We ran HSE06 on ordered Cd0.8Zn0.2Te(11-20) in R3m, No. 160 (slab thickness = 9.1 Å) and found that its theoretical minimum direct band gap is 2.230 eV. Experimentally, Cd0.8Zn0.2Te (alloy, F-43m) has an optical gap of 1.57 eV (300 K, transmission cut-on energy, optical transmission).
When LiGe(001) in I4_1/amd, No. 141 (slab thickness = 5.7 Å) is calculated with PBE (remark: doubtful: it includes the strain energy of another functional's geometry), the specific surface energy is 0.43 J m⁻².
We ran BLYP on Sb substituting for Sn (next to 1 Si and 3 Sn) in Sn2Si3 in C2/m (1 in 12) (remark: doubtful: it includes the strain energy of another functional's geometry) and found that its energy of substitution is 0.34 eV.
When GaSe in P-6m2 is calculated with PBE+D3(BJ), the theoretical largest eigenvalue gap in the neighborhood of the Fermi level is 0.785 eV and the theoretical energy separation between the highest filled and lowest empty states is 0.785 eV. When GaSe (P-6m2) is measured, the band gap is 2.0 eV (300 K).
We ran r²SCAN on tantalum(V) oxide(010) in Cmmm, No. 65 (slab thickness = 6.6 Å) and found that its CBM depth below vacuum is 3.59 eV. Experiment gives Ta2O5 (phase not stated) an electron affinity of 3.3 eV.
When CrGeTe2(10-10) in P-3m1, No. 164 (slab thickness = 14.4 Å) is calculated with PET-OMat-S (machine-learned potential), the specific surface energy is 0.18 J m⁻².
We ran PBE on MgCd2Zn3O6 in C2, No. 5 and found that its cell length a is 10.67 Å, its cell parameter along the b axis is 4.787 Å, its lattice parameter c is 6.759 Å, its theoretical density is 5.482 g/cm^3, its average distance from each atom to its closest neighbor is 2.032 Å and its cell angle beta (conventional cell) is 108.2 deg.
We ran PBE+D3(BJ) on ordered SnS1.75Se0.25 in Cm, No. 8 and found that its mean interlayer distance is 5.838 Å.
When Ga_C (next to 4 C) in carborundum in Pmm2, No. 25 (+2.4% biaxial strain in the (010) plane, 1/16 doping) is calculated with SevenNet-0 (machine-learned potential), the energy of substitution is -3.51 eV.
We ran PBEsol on rock-salt NaF in Fm-3m and found that its volume per atom is 12.4 Å^3/atom. When it is measured, the volume is 12.49 Å³/atom (341 K, diffraction).
When ordered PbS0.5Se0.5(11-20) in R-3m, No. 166 (slab thickness = 8.5 Å) is calculated with HSE06, the ionization energy is 5.02 eV.
We ran PBE on InAlPAs(11-20) in R3m, No. 160 (slab thickness = 6.2 Å) and found that its CBM depth below vacuum is 4.73 eV.
When a neutral Hg-on-Zn antisite in Hg2ZnS2Se in P3m1 (24-atom cell) is calculated with PBE0, the theoretical largest eigenvalue gap in the neighborhood of the Fermi level is 1.062 eV and the theoretical energy separation between the highest filled and lowest empty states is 1.062 eV.
When P_O in Ba2LaSbO6 in R-3, No. 148 (1 out of 24) is calculated with B3LYP, the theoretical largest eigenvalue gap in the neighborhood of the Fermi level is 2.029 eV, the theoretical energy separation between the highest filled and lowest empty states is 1.918 eV, the net magnetic moment of the simulation cell (spin only) is 1 μ_B and the max. atomic spin moment ms is 0.343 μ_B.
We ran r2SCAN+rVV10 on Ge2Sb4SeTe7 in Cm and found that its mean interlayer distance is 13.91 Å.
When Mo substituting for Ta (site 1 of 2) in YScTa2O8 in P2 (1 in 4) is calculated with PBEsol, the energy of substitution is 3.84 eV.